Simulation summary

When InGaAlAs3 [P3m1] is calculated with HSE06@PBE, the theoretical energy gap is 0.9 eV.
When Rb2LiInCl6 [Fm-3m] is calculated with DFT (PBEsol), the theoretical energy gap is 2.9 eV.
When a two-dimensional crystal of 2H-TaS2 (4L) is calculated with r²SCAN+D3(BJ), the theoretical energy gap is 0.0 eV.
We ran PBE+D3(BJ) on Mo3WS4Se4 [#160] and found that its theoretical energy gap is 0.7 eV.
We ran LAK on the (11-20) face of ordered AlAs0.5Sb0.5 [#160] (12.7 Å thin film) and found that its theoretical energy gap is 1.2 eV.
In the lab, bulk ZnGeP2 (chalcopyrite, I-42d) shows a band gap of 2.2 eV (298 K). When the (110) face of chalcopyrite ZnGeP2 (3.9 Å thin film) is calculated with DFT (PBE), the theoretical energy gap is 1.3 eV.
When ZnO (P63mc) is measured, the band gap is 3.37 eV (powder, 10 K, photoluminescence). When B1 ZnO is calculated with DFT (PBE), the theoretical energy gap is 0.8 eV.
Experiment gives bulk Ti2O3 (phase not stated) a band gap of 0.2 eV (semiconducting phase below 390 K). When the (001) face of Th2S3-type Ti2O3 (8.1 Å thin film) is calculated with LAK, the theoretical energy gap is 0.0 eV.